Computed values

Crystal & Space group & Case & measured & Theory & Result \\
\hline
LiBaNbSe4 & I-4 & - & - & PBE & mean atomic volume 31.1 Å³ per atom \\
Li2CoO2 & P-3m1 & - & - & r2SCAN & enthalpy of formation -1.62 eV/atom \\
NaCrN2 & R-3m & - & - & r2SCAN & mean atomic volume 9.9 Å³ per atom \\
CaGd₂O₄ & No. 227 & - & - & r2SCAN & total magnetic moment per atom 0.00 μB per atom \\
K₅Mn₆Sb₄As₂ & No. 139 & - & - & PBE & total magnetic moment per atom 0.00 μB per atom \\
Tl₂MoO₄ & No. 5 & - & - & PBE & total magnetic moment per atom 0.00 μB per atom \\
Li₂FeTiO₄ & No. 8 & - & - & r2SCAN+U & ρ 4.09 g/cc; energy relative to competing phases 39 meV/atom \\
BaBi₂Sb & No. 164 & - & - & optB86b-vdW & total magnetic moment per atom 0.00 μB per atom \\
FeVF₄ & No. 65 & - & - & r2SCAN+U & total magnetic moment per atom 0.17 μB per atom \\
Sb₂TeI & No. 166 & - & - & r2SCAN+rVV10 & mean atomic volume 35.9 Å³ per atom \\
vacancy-ordered double perovskite Cs2SnBr6 & Fm-3m & - & - & vdW-DF3-opt2 & total magnetic moment per atom 0.00 μB per atom \\
Sm₂MnFeO₆ & No. 14 & - & - & r2SCAN+U & mean atomic volume 11.7 Å³ per atom \\
BaCu₂SiSe₄ & No. 40 & - & BaCu2SiSe4 (P3221): band gap 2.62 eV (powder) & PBE & calculated smallest direct gap 1.31 eV \\
FeSbO₃ & No. 15 & - & - & r2SCAN & enthalpy of formation -1.50 eV/atom \\
Ba4CrO5 & Cmcm & - & - & r2SCAN+U+rVV10 & maximum on-site magnetic moment 2.85 μB; volume magnetization μ_0M 0.00 T; energy change from FM to the most stable non-FM ordering -136 meV per magnetic atom \\
FeSi-type CrGe & - & no spin & - & r2SCAN & compression modulus 188 GPa \\